Simulation summary

| compound | space group | case | experiment | method | remark | result |
|---|---|---|---|---|---|---|
| TiGeO4 | P-421m, no. 113 | constrained to the SnGeO4 lattice | - | LDA | - | electron effective mass 1.57 m_e |
| VSn3S7Se | P3m1, no. 156 | - | - | LDA | - | density of states within about 0.4 eV of the Fermi level 0.245 states/eV per atom; spin polarisation near the Fermi level 67.04 %; largest spin moment on one atom 1.090 μB |
| In2Ga2AlP5 | R3m, no. 160 | under biaxial strain of -1.2% in the (0001) plane | - | PET-OMat-S (machine-learned potential) | - | volume 23 Å³/atom |
| ZrTiO4 | P-4m2, no. 115 | - | - | PBEsol | - | lowest optical phonon at the zone centre (negative if imaginary) -145.0 cm⁻¹ |
| Fe3PtPd4 | P4/mmm, no. 123 | - | - | LDA | - | magnetic moment 1.3 μB/atom |
| WMo3N4 | P-6m2 | +3% uniaxial strain along [1-100] | - | LDA | doubtful | energy relative to the unstrained cell 14.70 meV/atom |
| ZrSiC2 | P63mc | - | - | PBEsol | - | electron effective mass 0.45 m_e |
| BaSrTi2O6 | Amm2 | +1% biaxial strain in the (010) plane, other dimensions held | - | rev-vdW-DF2 | - | electron effective mass 0.67 m_e |
| BaPbTiSnO6 | F-43m, no. 216 | +1.2% uniaxial deformation along [001] | - | PBE | - | volume 14 Å³/atom |
| WSSe | P-3m1, no. 164 | under biaxial strain of +1.2% in the (0001) plane | WSSe (P3m1): optical gap 1.84 eV (film, 1 layer, photoluminescence band centre) | GW (G0W0 from PBE) | doubtful | theoretical band gap 1.9 eV |
| In2SeS | P-6m2, no. 187 | under biaxial strain of -1.5% in the (0001) plane | - | PBE+D3(BJ) | - | lattice constant a 3.897 Å; lattice constant c 16.65 Å; density 5.169 g/cm³; mean distance to the nearest neighbour 2.584 Å; shortest distance from S to its first shell of neighbours 2.539 Å; longest distance from S to its first shell of neighbours 2.539 Å |
| Cu2ScN2I | I-4m2, no. 119 | - | - | r2SCAN | - | density of states within about 0.2 eV of the Fermi level 0.300 states/eV per atom |
| BaCaZr2O6 | Cmmm, no. 65 | - | - | rigid-ion Morse (force field) | - | energy relative to the Amm2 structure -3.94 meV/atom |
| AsI3 | - | 2D sheet | - | LAK | - | electron affinity 3.9 eV |
| CaTiO3 | R3m, no. 160 | - | CaTiO3 (Pnma): volume 11.17 Å³/atom (diffraction) | AM05 | - | volume 11 Å³/atom |
| BaSrZrTiO6 | Pmm2, no. 25 | under uniaxial strain of -2.4% in the [001] direction, other dimensions fixed | - | rigid-ion Morse (force field) | doubtful | energy relative to the unstrained cell 8.072 meV/atom; uniaxial stress, positive in tension -8.185 GPa |
| NbCrN | P4/nmm, no. 129 | under biaxial strain of +2.4% in the (001) plane | - | PBE | - | density of states within about 0.2 eV of the Fermi level 0.456 states/eV per atom; energy relative to the unstrained cell 25.47 meV/atom; mean in-plane stress, positive in tension 14.53 GPa |
| BaSrZr2O6 | Amm2, no. 38 | (100)-plane biaxial strain: +2.4%, cell clamped out of plane | - | HSE06@PBE | - | theoretical smallest direct gap 5.538 eV |
| PbSnO3 | P4mm, no. 99 | - | PbSnO3 (Fd-3m): band gap 2.8 eV (powder, UV-vis diffuse reflectance) | B3LYP | - | theoretical smallest direct gap 3.886 eV |
| NbMoN2 | P-6, no. 174 | - | - | LDA | - | density of states within about 0.4 eV of the Fermi level 0.478 states/eV per atom |
| KHgSb | P63/mmc, no. 194 | -1.5% uniaxial deformation along [1-100] | - | PBE | - | energy relative to the unstrained cell 0.968 meV/atom; uniaxial stress, positive in tension -0.505 GPa |
| InGaAlSb3 | Imm2, no. 44 | under biaxial strain of -1% in the (100) plane | - | PET-OMat-S (machine-learned potential) | without LO-TO splitting | highest zone-center phonon 310 cm-1 |
| Pb2ZrTiO6 | Amm2 | +1.5% biaxial strain in the (001) plane | - | PBEsol | - | volume 14 Å³/atom |
| BiAlO3 | R3m, no. 160 | - | - | PET-OMat-S (machine-learned potential) | - | volume 12 Å³/atom |